Computed values

According to LAK, cubic lead(II) zirconate (remark: without LO-TO splitting) has an ω_max(Γ) of 524 cm⁻¹.
According to PBE+D3(BJ), Al2SeS [P-3m1] (remark: without LO-TO splitting) has an ω_max(Γ) of 478 cm⁻¹.
At the r2SCAN level, Pb2TiSnO6 [I4/m] shows an average electron effective mass of 0.38 mₑ.
At the r2SCAN level, NaCdNiF6 [P-31c] shows a magnetic moment of 0.00 μB per atom.
According to revPBE, NaAgClI [P4/mmm, No. 123] has a hole conductivity effective mass (directional harmonic mean) of 0.432 mₑ.
At the PBE+U level, MgCo3Cr8O16 [P-4m2, No. 115] shows a largest single-site spin moment (m_max) of 2.950 μ_B.
According to PBEsol, ordered Cd0.5Mg0.375Zn0.125Te [I-4m2, No. 119] (at 1 GPa) has a mean atomic volume of 32.3 Å3/atom.
According to rev-vdW-DF2, manganese(II) selenate (MnSeO4) [Pnma, No. 62] (remark: not the ground state) has an enthalpy of formation of -1.01 eV/atom.
At the PBEsol level, GeZrO4 [R-3m] shows an enthalpy of formation of -2.29 eV/atom.
At the PBEsol level, Li2GeMoO6 [R-3, No. 148] (at 8 GPa) shows a hole conductivity effective mass (directional harmonic mean) of 1.794 mₑ.
According to r²SCAN+rVV10, ordered Cd0.2Zn0.8Se [R3m, No. 160] has a theoretical smallest direct gap of 1.402 eV. As measured, Cd0.2Zn0.8Se (alloy, zincblende, F-43m) has a band gap of 2.37 eV (film, 300 K, spectroscopic ellipsometry).
At the PET-OMat-S (machine-learned potential) level, a sheet of WVS4 (+3% biaxial strain in its plane) shows a ΔE vs. the undeformed cell of 24.73 meV per atom and an average in-plane stress σ2D (+ tensile, − compressive) of 4.316 N/m.